Calculated properties

- Ti5Si4 (P41212), at 300 K: r2SCAN meta-GGA (remark: metallic, and in good metals electrons carry most of the heat; the lattice part leaves out scattering by electrons, so may be too high) lattice thermal conductivity 9.0 W/(m K), isotopically pure lattice thermal conductivity 9.2 W/(m K), lattice thermal conductivity in 100 nm grains 5.5 W/(m K), lattice thermal diffusivity 3.8 mm²/s, isochoric heat capacity 2.34 MJ/(m³ K), heat capacity weighted anharmonic linewidth percent of frequency 0.48
- half-Heusler NiYSb, electron transport: r2SCAN + SOC (remark: The undoped crystal's own electrons and holes change the coefficient by 10 μV/K or more up to 10¹⁹ per cm³ at 600 K and up to 10²⁰ at 900 K, and the second set's often at heavier doping and lower temperature too. Those values, of which some even have their sign reversed, hang on the gap, and on giving electrons and holes the same relaxation time. HSE06 gives these bands a gap of 0.39 eV) Seebeck coefficient at 300 K (doping 1e+18 per cm³) -611 μV/K, Seebeck coefficient at 300 K (doping 1e+19 per cm³) -417 μV/K, Seebeck coefficient at 300 K (doping 1e+20 per cm³) -222 μV/K, Seebeck coefficient at 300 K (doping 1e+21 per cm³) -63 μV/K
- SC16 GaAs (Pa-3), holes: r2SCAN + SOC (remark: The undoped crystal's own electrons and holes change the coefficient by 10 μV/K or more up to 10¹⁹ per cm³ at 300 K, up to 10¹⁹ at 600 K and up to 10²⁰ at 900 K, and the second set's often at heavier doping and lower temperature too. Those values, of which some even have their sign reversed, hang on the gap, and on giving electrons and holes the same relaxation time. r2SCAN can close a real gap) Seebeck coefficient at 300 K (doping 1e+18 per cm³) -46 μV/K, Seebeck coefficient at 300 K (doping 1e+19 per cm³) 145 μV/K, Seebeck coefficient at 300 K (doping 1e+20 per cm³) 86 μV/K, Seebeck coefficient at 300 K (doping 1e+21 per cm³) 29 μV/K
- double perovskite RuNiLa2O6: r2SCAN+U formation energy -2.60 eV per atom
- MgCd2ZnTe4 (I-4): r2SCAN and r2SCAN+rVV10 (remark: signs depend on the cell's orientation) electrons' part of the Pockels coefficient (r63) 3.57 pm/V, electrons' part of the Pockels coefficient (r41) 3.61 pm/V, electrons' part of the Pockels coefficient (r51) 0.11 pm/V, electrons' part of the Pockels coefficient (r13) 0.11 pm/V
- PdZnAgF6 (C2/c), T = 300 K: r2SCAN meta-GGA frequency below which heat is carried (50%) 44 cm-1, frequency below which heat is carried (90%) 116 cm-1
- Li2O2 (P-6m2): r2SCAN meta-GGA (remark: without LO-TO splitting) highest zone-center phonon frequency 840 cm⁻¹ [experimental value: Li2O2 (P63/mmc): highest zone-centre phonon 790 cm⁻¹ (powder, Raman)]
- ScMnF7 (P21): r2SCAN+U and HSE06 static dielectric constant 9.7
- ZnRh2O4 (Fd-3m), at 300 K: r2SCAN meta-GGA frequency below which heat is carried (50%) 80 cm-1, frequency below which heat is carried (90%) 207 cm-1
- Bi2MgCaBa (Cmc21): r2SCAN + SOC (remark: The undoped crystal's own electrons and holes change the coefficient by 10 μV/K or more up to 10¹⁸ per cm³ at 300 K, up to 10¹⁹ at 600 K and up to 10²⁰ at 900 K, and the second set's often at heavier doping and lower temperature too. Those values, of which some even have their sign reversed, hang on the gap, and on giving electrons and holes the same relaxation time. r2SCAN usually makes a gap too narrow. HSE06 gives these bands a gap of 0.11 eV) undoped Seebeck coefficient (a, 300 K) -204 μV/K, undoped Seebeck coefficient (a, 600 K) -170 μV/K, undoped Seebeck coefficient (a, 900 K) -150 μV/K, undoped Seebeck coefficient (b, 300 K) 88 μV/K, undoped Seebeck coefficient (b, 600 K) 67 μV/K, undoped Seebeck coefficient (b, 900 K) 68 μV/K
- IrBa2O4 (I4/mmm): r2SCAN meta-GGA (remark: has imaginary modes; may be too low, without LO-TO splitting) highest phonon frequency 718 cm-1
- TlSbF6 (R-3m), holes: HSE06 + SOC highest power factor over relaxation time (300 K) 24 ×10¹⁰ W/(m K² s), highest power factor over relaxation time (600 K) 33 ×10¹⁰ W/(m K² s), highest power factor over relaxation time (900 K) 35 ×10¹⁰ W/(m K² s)
- CuPt-ordered GaAlAs2 (R3m): HSE06 + SOC undoped conductivity over relaxation time (a, 900 K) 0.00022 ×10¹⁸ per Ω m s, undoped conductivity over relaxation time (c, 900 K) 0.00015 ×10¹⁸ per Ω m s
- magnesite (MgCO3) (R-3c): r2SCAN meta-GGA percent change of axes for 1 percent of volume (a) 0.24, percent change of axes for 1 percent of volume (c) 0.53
- In2S3 (I41md): r2SCAN+rVV10 and r2SCAN (remark: signs depend on the cell's orientation) piezoelectric stress coefficient (e15) -0.17 C/m², piezoelectric stress coefficient (e31) -0.20 C/m², piezoelectric stress coefficient (e33) 0.13 C/m²
- beta-KSiH3: r2SCAN meta-GGA highest phonon frequency 2000 cm-1, mean phonon frequency 710 cm-1, Debye temperature of the mean phonon frequency 1363 K, widest phonon gap 856 cm-1, zero point energy 132.1 meV/atom, isochoric specific heat at 298 K 1.02 J/(g K)
- TaMnCa2O6 (P21/m), T = 300 K: r2SCAN+U frequency below which heat is carried (50%) 75 cm-1, frequency below which heat is carried (90%) 286 cm-1
- AgIn5S8 (F-43m): r2SCAN meta-GGA strongest infrared line 206 cm-1, strongest infrared line's intensity 4152 km/mol, total infrared intensity 5491 km/mol, highest polar longitudinal frequency 330 cm-1
- CdAg2SiTeS3 (Cm): r2SCAN meta-GGA static dielectric constant 9.9
- Ga2Te5 (I4/m): r2SCAN+rVV10 thermal expansion at 300 K (a) 13.2 ppm/K, thermal expansion at 300 K (b) 13.2 ppm/K, thermal expansion at 300 K (c) 9.7 ppm/K
- BaLiSb (P63/mmc): r2SCAN+rVV10 and r2SCAN electron Frohlich coupling 1.23, electron polaron binding 22 meV, electron polaron mass 0.49 m_e, hole Frohlich coupling 1.01, hole polaron binding 18 meV, hole polaron mass 0.38 m_e
- CuNaO2 (C2/m), T = 600 K: r2SCAN meta-GGA frequency below which heat is carried in 100 nm grains (50%) 134 cm-1, frequency below which heat is carried in 100 nm grains (90%) 323 cm-1
- BaSrZr2O6 (P4/mmm): r2SCAN meta-GGA (remark: has imaginary modes; without LO-TO splitting) highest zone-center phonon frequency 760 cm⁻¹
- stannite ZnCu2SiTe4, T = 600 K: r2SCAN+rVV10 cubic forces at classical thermal displacements percent of harmonic 29, four phonon percent of heat carrying phonons scattering 27, tunnelling percent of conductivity 3
- α-BiSeO3Cl, T = 300 K: r2SCAN meta-GGA frequency below which heat is carried in 100 nm grains (50%) 32 cm-1, frequency below which heat is carried in 100 nm grains (90%) 139 cm-1
- BaSi2As2 (P42mc): r2SCAN meta-GGA band edge's slope at 300 K (valence edge at a fixed lattice) 0.00 meV/K, band edge's zero point shift (valence edge at a fixed lattice) 7 meV, band edge's shift at 300 K (valence edge at a fixed lattice) 6 meV
- Ti4Ca3SrO12 (Pm), electron transport: HSE06 + SOC Seebeck coefficient at 300 K (doping 1e+18 per cm³) -593 μV/K, Seebeck coefficient at 300 K (doping 1e+19 per cm³) -396 μV/K, Seebeck coefficient at 300 K (doping 1e+20 per cm³) -212 μV/K, Seebeck coefficient at 300 K (doping 1e+21 per cm³) -82 μV/K
- Eu7Cl2F12 (P-6): r2SCAN meta-GGA vibrational free energy (50 K) 35 meV/atom, vibrational free energy (100 K) 32 meV/atom, vibrational free energy (200 K) 14 meV/atom, vibrational free energy (298 K) -13 meV/atom, vibrational free energy (600 K) -140 meV/atom, vibrational free energy (1000 K) -367 meV/atom
- perovskite CrSmO3: r2SCAN+U rms displacement at 298 K (O, a) 0.072 Å, rms displacement at 298 K (O, b) 0.072 Å, rms displacement at 298 K (O, c) 0.071 Å
- SnCr2SrO6 (R3): r2SCAN+U vibrational free energy (50 K) 68 meV/atom, vibrational free energy (100 K) 67 meV/atom, vibrational free energy (200 K) 60 meV/atom, vibrational free energy (298 K) 45 meV/atom, vibrational free energy (600 K) -35 meV/atom, vibrational free energy (1000 K) -197 meV/atom
- RbH3FPO4 (Pna21): r2SCAN meta-GGA vibrational free energy (50 K) 138 meV/atom, vibrational free energy (100 K) 135 meV/atom, vibrational free energy (200 K) 122 meV/atom, vibrational free energy (298 K) 105 meV/atom, vibrational free energy (600 K) 24 meV/atom, vibrational free energy (1000 K) -128 meV/atom
- In2Se3 (C2/m): r2SCAN+rVV10 vibrational free energy (50 K) 22 meV/atom, vibrational free energy (100 K) 15 meV/atom, vibrational free energy (200 K) -11 meV/atom, vibrational free energy (298 K) -49 meV/atom, vibrational free energy (600 K) -209 meV/atom, vibrational free energy (1000 K) -481 meV/atom